{"formula": "rhombohedral Cu3Pt", "sg": "#166", "xc": "DFT (LDA)", "density of states within about 0.4 eV of the Fermi energy [states/eV per atom]": 0.346}
{"formula": "Hf2CrCd", "sg": "P4/mmm", "xc": "TM", "density of states within about 0.4 eV of the Fermi energy [states/eV per atom]": 0.974}
{"formula": "tetragonal ScSe2", "sg": "#129", "xc": "DFT-PBEsol", "density of states within about 0.4 eV of the Fermi energy [states/eV per atom]": 0.189}
{"formula": "trigonal InAg3Mg2", "sg": "#164", "xc": "DFT-PBEsol", "density of states within about 0.4 eV of the Fermi energy [states/eV per atom]": 0.224}
{"formula": "CoPt3", "sg": "Pm-3m", "lab value": "ordered moment = 1.64 μB (for Co, polarized neutron diffraction)", "xc": "MVS", "density of states within about 0.4 eV of the Fermi energy [states/eV per atom]": 1.017, "spin polarisation near the Fermi level [%]": -62.01, "maximum local spin moment [Bohr magnetons]": 2.225}
{"formula": "orthorhombic Ga2Al2N2PAs", "sg": "#38", "case": "1/1 superlattice", "xc": "r²SCAN+rVV10", "density of states within about 0.4 eV of the Fermi energy [states/eV per atom]": 0.070}
{"formula": "VCrB2", "sg": "Amm2", "case": "1 + 1 superlattice", "xc": "DFT (LDA)", "density of states within about 0.4 eV of the Fermi energy [states/eV per atom]": 0.549}
{"formula": "hexagonal Ni6MoNb", "sg": "#187", "case": "1/1 superlattice", "xc": "DFT (r2SCAN)", "density of states within about 0.4 eV of the Fermi energy [states/eV per atom]": 0.746}
{"formula": "rhombohedral Ni3Co3Ru2Ta2Ti2", "sg": "#160", "case": "1/1 superlattice", "xc": "DFT (r2SCAN)", "density of states within about 0.4 eV of the Fermi energy [states/eV per atom]": 1.257}
{"formula": "TaPtSe4", "sg": "P-3m1", "case": "2 + 2 superlattice", "xc": "HSE06+D3(BJ)", "density of states within about 0.4 eV of the Fermi energy [states/eV per atom]": 0.243}
{"formula": "rhombohedral GaCu3Ca2", "sg": "#166", "xc": "OFR2", "density of states within about 0.4 eV of the Fermi energy [states/eV per atom]": 0.490}
{"formula": "orthorhombic Au3InSb", "sg": "#59", "xc": "TM", "density of states within about 0.4 eV of the Fermi energy [states/eV per atom]": 0.391}
{"formula": "orthorhombic CuAlPd2", "sg": "#51", "case": "2/2 superlattice", "xc": "hybrid DFT (HSE06)", "density of states within about 0.4 eV of the Fermi energy [states/eV per atom]": 0.197}
{"formula": "orthorhombic PbInTi4", "sg": "#38", "case": "1/1 superlattice", "xc": "DFT (LDA)", "density of states within about 0.4 eV of the Fermi energy [states/eV per atom]": 1.151}
{"formula": "hexagonal Al2HgAgO4", "sg": "#187", "xc": "DFT (LDA)", "density of states within about 0.4 eV of the Fermi energy [states/eV per atom]": 0.315}
{"formula": "tetragonal PtRhFe", "sg": "#107", "xc": "v2-sregTM", "remark": "not the ground state", "density of states within about 0.4 eV of the Fermi energy [states/eV per atom]": 1.173, "spin polarisation near the Fermi level [%]": 10.16, "maximum local spin moment [Bohr magnetons]": 2.845}